Simulation summary

## Al5As2P3 (space group R3m, no. 160)
PET-OMAD-S+D3(BJ) (machine-learned potential) results
volume: 21 Å³ per atom

## Ca2F3Cl (space group R3m)
PET-MAD-S 1.6 (machine-learned potential) results
volume: 17 Å³ per atom

## AlAs2Ga (space group Pmn2_1, no. 31)
DFT (r2SCAN) results
volume: 23 Å³ per atom

## CoNi4Si10 (space group C2/m, no. 12)
MACE-MPA-0 (machine-learned potential) results
volume: 13 Å³ per atom

## GeHfMn (space group P-62m, no. 189)
DFT-PBEsol results
volume: 15 Å³ per atom

## antiperovskite Ca3SnO (space group Pm-3m)
SevenNet-0 (machine-learned potential) results
volume: 23 Å³ per atom
measured: volume = 22.59 Å³/atom (diffraction)

## Ruddlesden-Popper Ba2PbO4 (space group I4/mmm)
SevenNet-l3i5 (machine-learned potential) results
volume: 19 Å³ per atom
measured: volume = 17.44 Å³/atom (diffraction)

## C2Hf5N3 (space group I4/mmm, no. 139)
PET-MAD-S 1.6 (machine-learned potential) results
volume: 12 Å³ per atom

## HP3-S2Si
PET-OMat-S (machine-learned potential) results
volume: 23 Å³ per atom
measured: volume = 21.34 Å³/atom (diffraction)

## HfSTe (space group P3m1, no. 156)
DFT (LDA) results
volume: 24 Å³ per atom

## half-Heusler InLiSn (space group F-43m, no. 216)
MACE-MPA-0 (machine-learned potential) results
volume: 26 Å³ per atom
measured: volume = 24.80 Å³/atom (diffraction)

## MgSe4Zn3 (space group P-43m, no. 215)
PET-OMAD-S (machine-learned potential) results
volume: 23 Å³ per atom

## KO3Ta (space group R3m, no. 160)
MACE-MPA-0 (machine-learned potential) results
volume: 13 Å³ per atom
measured: KO3Ta (Pm-3m): volume = 12.69 Å³/atom (298 K, diffraction)

## GePb2Se4Sn (space group P4/mmm, no. 123)
DFT-PBEsol results
volume: 26 Å³ per atom

## HgSr (space group Pm-3m, no. 221)
RPBE results
volume: 30 Å³ per atom
measured: volume = 30.16 Å³/atom (diffraction)

## BiNaS2 (space group R-3m, no. 166)
DFT-PBEsol results
volume: 23 Å³ per atom